Computed values

formula & space group & functional & remark & bulk resistivity at room temperature [micro-ohm cm] & observed \\
\hline
Cu$_6$Ca$_2$P$_5$ & I4/mmm, No. 139 & r²SCAN & - & 39.0 & resistivity 9 μΩ cm (roughly, at room temperature, by a four-probe method, on a polycrystal) \\
ordered Ta$_{0.8}$Nb$_{0.2}$ & I4/m, No. 87 & r²SCAN & - & 20.0 & - \\
ZrTa2N & P4/nmm & r²SCAN & - & 33.0 & - \\
Sn$_2$AuIr & P$\bar{3}$m1, No. 164 & r²SCAN & - & 13.0 & - \\
DyRhIn$_5$ & P4/mmm, tetragonal & r²SCAN & - & 14.0 & - \\
MoTaN & P4/nmm, No. 129 & r²SCAN & Its bands change steeply within kT of the Fermi level, as in a semimetal, so the values depend strongly on where the functional puts the bands' edges & 12.0 & - \\
Al$_{12}$W & Im$\bar{3}$, No. 204 & r²SCAN & - & 24.0 & - \\
V6SnSb & Pm-3 & PBEsol + SOC & - & 86.0 & - \\
ordered Zr$_{0.5}$Ti$_{0.5}$N & P4/mmm, No. 123 & r²SCAN & - & 25.0 & - \\
L21 AlMnCu$_2$ & - & PBEsol & - & 6.4 & resistivity 7 μΩ cm (Heusler) \\
Mg$_2$Ca$_6$O & Fm$\bar{3}$m, No. 225 & r²SCAN & - & 35.0 & - \\
AlPtZr & P$\bar{6}$2m, No. 189 & PBEsol + SOC & - & 93.0 & - \\
Sm$_2$InGe$_2$ & P4/mbm, tetragonal & r²SCAN & - & 51.0 & - \\
MoW$_2$V & F$\bar{4}$3m, No. 216 & r²SCAN & - & 4.3 & - \\
CuSi & Immm, No. 71 & r²SCAN & - & 7.4 & - \\
Hg$_7$Rb$_2$ & P$\bar{3}$m1, No. 164 & r²SCAN & - & 73.0 & - \\
Au$_2$Ho & I4/mmm, No. 139 & r²SCAN & - & 9.9 & - \\
ordered W$_{0.25}$Mo$_{0.75}$ & Fm$\bar{3}$m, No. 225 & PBEsol + SOC & - & 7.3 & - \\
HfAu & P4/nmm & r²SCAN & - & 16.0 & - \\
tau4-Al$_3$FeSi$_2$ & Pbcn, No. 60 & r²SCAN & - & 74.0 & - \\
TiNbC2 & P4/mmm & r²SCAN & - & 18.0 & - \\
ZnBaGe & P6$_3$/mmc, No. 194 & r²SCAN & - & 68.0 & - \\
Ta$_3$HfC$_4$ & Pm$\bar{3}$m, No. 221 & PBEsol + SOC & - & 16.0 & - \\
In$_2$MgLa$_3$ & P$\bar{3}$m1, No. 164 & r²SCAN & - & 140.0 & - \\